{"compound": "F3 Li1 Pb1", "space_group": "P4mm", "method": "DFT-HSE06", "calculated electronic band gap [eV]": 5.19}
{"compound": "S2 Te1 Tl2", "space_group": "Cmc2₁", "method": "HSE06 with spin-orbit coupling", "calculated electronic band gap [eV]": 0.67}
{"compound": "Br1 Cl1 Pd1", "space_group": "P2₁", "method": "GW (G0W0 from r2SCAN)", "calculated electronic band gap [eV]": 1.69}
{"compound": "Lu(NH3)I3", "space_group": "Pm", "method": "r2SCAN+D3", "calculated electronic band gap [eV]": 2.59}
{"compound": "K2 Se2 Te1", "space_group": "Pmmn", "method": "DFT-r2SCAN", "calculated electronic band gap [eV]": 1.08}
{"compound": "fergusonite LaNbO₄", "experimental value": "optical gap 4.35 eV (from a fit that allows for excitons, at an unstated temperature, by diffuse reflectance, on a powder)", "method": "DFT-r2SCAN", "calculated electronic band gap [eV]": 4.28}
{"compound": "Na3 Nb1 O4", "space_group": "I-43m", "method": "DFT-r2SCAN", "calculated electronic band gap [eV]": 5.24}
{"compound": "As2 Ge1 Te4", "space_group": "R-3m", "method": "DFT-HSE06", "calculated electronic band gap [eV]": 0.45}
{"compound": "Bi1 Ga1 O3", "space_group": "Cm", "method": "DD-r2SCANH with spin-orbit coupling", "calculated electronic band gap [eV]": 3.63}
{"compound": "C1 Ca1 N2", "space_group": "P6₃/mmc", "method": "DFT-HSE06", "calculated electronic band gap [eV]": 4.80}
{"compound": "Al2 O6 U1", "space_group": "P-31m", "method": "DFT-HSE06", "calculated electronic band gap [eV]": 3.15}
{"compound": "rhombohedral YOF", "space_group": "R-3m", "experimental value": "band gap 7.2 eV (powder)", "method": "DFT-HSE06", "calculated electronic band gap [eV]": 6.64}
{"compound": "B1 Ca1 La1 O4", "space_group": "R3", "method": "DFT-HSE06", "calculated electronic band gap [eV]": 5.59}
{"compound": "HCN", "space_group": "Imm2", "method": "DFT-HSE06", "calculated electronic band gap [eV]": 7.81}
{"compound": "Cs2AgBiCl6 double perovskite", "space_group": "Fm-3m", "experimental value": "band gap 2.77 eV (double perovskite)", "method": "HSE06+D3", "calculated electronic band gap [eV]": 2.80}
{"compound": "Ge1 Se4 Zn2", "space_group": "I-4", "method": "DFT-HSE06", "calculated electronic band gap [eV]": 2.02}
{"compound": "Al3 Ga1 N4", "space_group": "Pm", "experimental value": "Al0.75Ga0.25N (alloy, wurtzite, P63mc): band gap 5.25 eV (film, 300 K, deep-UV photoluminescence)", "method": "DFT-HSE06", "calculated electronic band gap [eV]": 4.95}
{"compound": "Ge1 H2 Na1 O1", "space_group": "R-3m", "method": "DFT-HSE06", "calculated electronic band gap [eV]": 2.04}
{"compound": "Ba1 H1 In1 Pb1", "space_group": "R3m", "method": "r2SCAN+rVV10", "calculated electronic band gap [eV]": 0.00}
{"compound": "Ga1 Pt1 Se1", "space_group": "P2₁/c", "method": "DFT-r2SCAN", "calculated electronic band gap [eV]": 0.30}
{"compound": "Cs2 Pt3 Se4", "space_group": "Fmmm", "method": "r2SCAN+rVV10", "calculated electronic band gap [eV]": 1.44}
{"compound": "Cl2 Se1 Zn2", "space_group": "I-4m2", "method": "r2SCAN+rVV10", "calculated electronic band gap [eV]": 2.88}
{"compound": "In1 Li1 S1 Se1", "space_group": "Pmm2", "method": "DFT-HSE06", "calculated electronic band gap [eV]": 2.29}
{"compound": "In1 O6 Pb2 Sb1", "space_group": "R3", "method": "DFT-HSE06", "calculated electronic band gap [eV]": 2.92}
{"compound": "LiNbO3-type ZnTiO3", "space_group": "R3c", "experimental value": "ZnTiO3 (R-3): band gap 3.06 eV", "method": "DFT-HSE06", "calculated electronic band gap [eV]": 4.65}
{"compound": "Bi2 Li3 Y1", "space_group": "P-3m1", "method": "DFT-HSE06", "calculated electronic band gap [eV]": 0.06}
{"compound": "LiBr₃·2H₂O", "space_group": "P1", "method": "DFT-HSE06", "calculated electronic band gap [eV]": 3.13}
{"compound": "Ba2 Bi1 In1 O6", "space_group": "Fm-3m", "method": "DFT-HSE06", "calculated electronic band gap [eV]": 0.69}
{"compound": "SrPdN", "space_group": "P4/mmm", "method": "DFT-r2SCAN", "calculated electronic band gap [eV]": 0.00}
{"compound": "Cl1 Tl1", "space_group": "Pm-3m", "experimental value": "band gap 3.2 eV (single crystal, luminescence excitation spectra)", "method": "DD-r2SCANH with spin-orbit coupling", "calculated electronic band gap [eV]": 2.82}
{"compound": "Ca1 F6 Si1", "space_group": "R-3", "method": "DFT-HSE06", "calculated electronic band gap [eV]": 10.37}
{"compound": "RbCd4As3", "space_group": "P4/mmm", "method": "DFT-HSE06", "calculated electronic band gap [eV]": 0.62}